Task: estimate the PBE result for a freestanding sheet of Ta$_{2}$CS$_{2}$.
Answer: cell parameter a 3.287 Å, average nearest-neighbor distance 2.342 Å and vertical distance between the top and bottom atoms 5.620 Å

Q: What does LDA give for TiTaSi4 (space group F222)?
A: The electronic density of states near the Fermi level (within about 0.2 eV) is 0.263 states/eV per atom.

Q: What does MACE-MPA-0 (machine-learned potential) give for a freestanding sheet of ZrSe$_{2}$ (remark: without LO-TO splitting)?
A: The highest Γ-point phonon frequency is 236 cm⁻¹.

Q: What does PBE give for In$_{3}$GaO$_{6}$ (space group R3) ((0001) biaxial strain, ε$_{∥}$ = +2.4%, ε$_{⊥}$ = 0)?
A: The average nearest-neighbor distance is 2.112 Å, the smallest first-neighbour distance of oxygen is 2.029 Å and the distance from O to its farthest first-shell neighbor is 2.355 Å.

Q: What does PBE give for Co$_{16}$GeP$_{5}$ (space group P$\bar{1}$)?
A: The largest single-site spin moment (m$_{max}$) is 1.170 Bohr magnetons.

Q: What does PBEsol give for kyawthuite (BiSbO$_{4}$) (+2% equibiaxial strain in (001))?
A: The static ε$_{r}$ is 23.
In experiments on unstrained BiSbO4 (C2/c), the static permittivity is 19.3 (powder, microwave dielectric measurement).

Task: estimate the EAM (force field) result for CoPdNi6 (space group P4/mmm) (remark: without LO-TO splitting).
Answer: highest Γ-point phonon frequency 302 cm⁻¹

Q: What does optB88-vdW give for InAl5P6 (space group Pmm2)?
A: The directional harmonic mean hole mass ⟨1/m$_{h}$*⟩⁻¹ is 0.463 m₀.

Q: What does HSE06@PBE give for Cd$_{3}$ZnS$_{4}$ (space group P3m1) (constrained to the Cd$_{3}$ZnSe$_{4}$ lattice)?
A: The calculated direct gap E$_{g}$,dir is 1.692 eV.

Task: estimate the LDA result for KTlTeCl$_{6}$ (space group P4$_{2}$/mmc) (at 3 gigapascals).
Answer: calculated direct gap E$_{g}$,dir 2.190 eV

Q: What does PBEsol give for LiCrO2 (space group C2/m)?
A: The cell parameter a is 4.853 Å, the lattice constant b is 2.905 Å, the cell length c is 5.078 Å, the mass per unit volume is 4.455 g/cm3, the average nearest-neighbor distance is 2.002 Å and the β (conventional cell) is 108.8 degrees.

Q: What does PET-MAD-S 1.6 (machine-learned potential) give for Cs2CuAlCl6 (space group Fm-3m)?
A: The formation energy is -1.7 eV atom⁻¹.

Q: What does GFN1-xTB (tight binding) give for ZrMoS$_{4}$ (space group P$\bar{6}$m2) (-0.8% equibiaxial strain in (0001)) (remark: doubtful: it relaxed to a cell whose proportions differ from the given one's by over 8%)?
A: The strain energy per atom is 1.370 meV atom⁻¹ and the avg. in-plane stress (+ = tension) is -1.454 GPa.

Task: estimate the PET-OMat-S+D3(BJ) (machine-learned potential) result for HfTiS4 (space group P-3m1).
Answer: wavenumber of the lowest-lying optical phonon at the Brillouin zone centre (negative if imaginary) 29.29 cm⁻¹

Q: What does LDA give for GaAlAs$_{2}$ (space group P$\bar{4}$m2) (constrained to the GaAlP$_{2}$ lattice) (remark: doubtful)?
A: The average electronic part of the relative permittivity is 10.40.

Task: estimate the LDA result for NbW$_{3}$S$_{8}$ (space group P6$_{3}$/mmc) (remark: doubtful: it includes the strain energy of another functional's geometry).
Answer: formation energy -1.1 eV atom⁻¹

Q: What does PBE give for LaYN2 (space group C2/m)?
A: The smallest first-neighbour distance of lanthanum is 2.538 Å and the distance from La to its farthest first-shell neighbor is 2.680 Å.

Q: What does r2SCAN give for NbWMo3 (space group Fmm2)?
A: The electronic density of states near the Fermi level (within about 0.2 eV) is 0.466 states/eV per atom.

Q: What does PET-OMAD-S (machine-learned potential) give for LaSc$_{2}$AlN$_{4}$ (space group P2/m)?
A: The incompressibility is 158 GPa.

Task: estimate the PBEsol result for B2 NiMn (at 4 gigapascals).
Answer: cell parameter a 2.849 Å, mass per unit volume 8.161 g/cm3, average nearest-neighbor distance 2.467 Å, smallest first-neighbour distance of manganese 2.467 Å, distance from Mn to its farthest first-shell neighbor 2.467 Å and volume strain ε$_{V}$ -2.068 %
Measurements on NiMn (β, cubic, Pm-3m) at ambient pressure find a = 2.97 Å (powder, precipitate isolated from aged Fe-Ni-Mn martensite, X-ray diffraction).

Task: estimate the WC result for a freestanding sheet of FeZrPTe$_{2}$ (remark: doubtful).
Answer: electronic density of states near the Fermi level (within about 0.2 eV) 0.518 states/eV per atom

Task: estimate the LDA result for MgLiSn (space group F$\bar{4}$3m) (+1% uniaxial deformation along [111]).
Answer: electronic density of states near the Fermi level (within about 0.2 eV) 0.423 states/eV per atom, mean Fermi velocity ⟨v$_{F}$⟩ 8.466 10⁵ m/s, strain energy per atom 0.305 meV atom⁻¹ and uniaxial stress (tension positive) 0.475 GPa

Q: What does r2SCAN give for CrNbO$_{4}$ (space group I$\bar{4}$m2) (+2% equibiaxial strain in (001))?
A: The cell volume per atom is 12 Å³/atom.

Task: estimate the r²SCAN+D3(BJ) result for ZrSn$_{2}$S$_{6}$ (space group C2/m) (-0.75% equibiaxial strain in (001)).
Answer: directional harmonic mean hole mass ⟨1/m$_{h}$*⟩⁻¹ 1.156 m₀, strain energy per atom 1.357 meV atom⁻¹ and avg. in-plane stress (+ = tension) -1.205 GPa

Q: What does PBEsol give for Al$_{4}$PSb$_{3}$ (space group Pmm2)?
A: The mass per unit volume is 3.902 g/cm3, the average nearest-neighbor distance is 2.526 Å, the cell parameter a is 4.234 Å, the lattice constant b is 8.485 Å, the cell length c is 5.973 Å and the ⟨d⟩ from the Al site to its 4 NNs is 2.597 Å.

Task: estimate the LDA result for LiAuF$_{6}$ (space group R$\bar{3}$) (+1.6% equibiaxial strain in (0001)).
Answer: calculated direct gap E$_{g}$,dir 2.060 eV

Task: estimate the revPBE result for Li$_{2}$NF (space group P$\bar{6}$m2) (at 15 gigapascals).
Answer: electronic density of states near the Fermi level (within about 0.2 eV) 0.091 states/eV per atom

Q: What does LDA give for WMoGe$_{2}$Si$_{2}$ (space group Amm2) ((001) biaxial strain, ε$_{∥}$ = +3%, ε$_{⊥}$ = 0) (remark: doubtful)?
A: The electronic density of states near the Fermi level (within about 0.2 eV) is 0.148 states/eV per atom.

Task: estimate the PBE result for a freestanding sheet of Sn$_{4}$SeS$_{7}$.
Answer: directional harmonic mean hole mass ⟨1/m$_{h}$*⟩⁻¹ 0.500 m₀

Task: estimate the r2SCAN result for a freestanding sheet of GaSe.
Answer: ionization potential 6.1 eV

Q: What does SevenNet-0 (machine-learned potential) give for MnFe$_{4}$Ni$_{11}$ (space group Cm)?
A: The formation energy is 0.0 eV atom⁻¹.

Task: estimate the HSE06@PBE result for GeSiN$_{2}$O (space group Cc) (+1% equibiaxial strain in (001)).
Answer: calculated electronic band gap 5.3 eV